Computed values

CdTe, +1% uniaxial strain along [001]
functional: GW (G0W0@PBE)
calculated lowest direct bandgap: 1.244 eV
experiment: unstrained CdTe (sphalerite, F-43m): band gap = 1.5 eV (at Γ)

Mn₂SSe (P6̄m2), -1% uniaxial strain along [1-100]
functional: DFT-PBEsol
average Poisson strain: 0.047 %

L12 Ni3Fe (Pm-3m)
functional: DFT-PBE
mean atomic volume: 11.1 Å3/atom
experiment: volume = 11.14 Å³/atom (diffraction)

L10 PtZn, -1.2% biaxial strain in the (001) plane
functional: MACE-MPA-0 (machine-learned potential)
remark: without LO-TO splitting
highest-frequency Γ mode without LO–TO splitting: 180 1/cm

Pb₂ZrTiO₆ (Pmm2)
functional: DFT-PBEsol
remark: doubtful
CBM effective mass: 1.03 m_0

cubic BaTiO₃ (Pm3̄m), at 3 GPa
functional: DFT-PBE
CBM effective mass: 0.59 m_0
experiment: BaTiO3 (phase not stated) at ambient pressure: electron mass = 10 m_e (smallest effective mass, slightly oxygen-deficient)

novgorodovaite (CaCH₂O₃Cl), +2% biaxial strain in the (001) plane
functional: DFT-PBE
mean atomic volume: 12.7 Å3/atom
experiment: unstrained CaCH2O3Cl (C2/m): volume = 11.88 Å³/atom (diffraction)

HfTiSi2 (R-3m)
functional: TPSS
remark: doubtful: it includes the strain energy of another functional's geometry
formation energy from the elements: -0.50 eV/atom

Pb₆S₅Se (C2/m), +3% biaxial strain in the (001) plane
functional: PET-OMat-S (machine-learned potential)
energy relative to the unstrained structure: 11.84 meV atom⁻¹
mean in-plane stress σ_∥ (positive = tensile): 2.261 GPa

Co2NiSi6 (Immm)
functional: DFT (LDA)
cell length a: 3.748 Å
unit cell dimension b: 5.301 Å
cell length c: 11.23 Å
volumetric mass density: 5.137 g/cm³
average nearest-neighbor distance ⟨d_NN⟩: 2.286 Å

epsilon-FeSi (P2₁3), +2% biaxial strain in the (111) plane, other dimensions held
functional: DFT (LDA)
remark: doubtful: the gap is so narrow that the bands may be crossed or inverted
calculated lowest direct bandgap: 0.132 eV
experiment: unstrained FeSi (cubic FeSi (B20), P213): smallest direct gap = 0.07 eV (single crystal, 7 K, spectroscopic ellipsometry)

B1 PbTe
functional: MS2
G_Hill: 27.51 GPa
Hill Young's modulus E_H: 68.21 GPa
second-order elastic constant C11: 125.2 GPa
second-order elastic constant C12: 2.89 GPa
second-order elastic constant C44: 15.04 GPa
Voigt-Reuss-Hill Poisson ratio ν_VRH: 0.240
experiment: shear modulus = 22 GPa (cubic, 293 K, polycrystal average from single-crystal data), Young's modulus = 58 GPa, C11 = 108 GPa (NaCl structure, single crystal, 298 K, ultrasonic), C12 = 4.38 GPa (10 K, measured by Houston et al.), C44 = 13.43 GPa (single crystal, 303.2 K), Poisson's ratio = 0.27 (cubic, polycrystal, 293 K)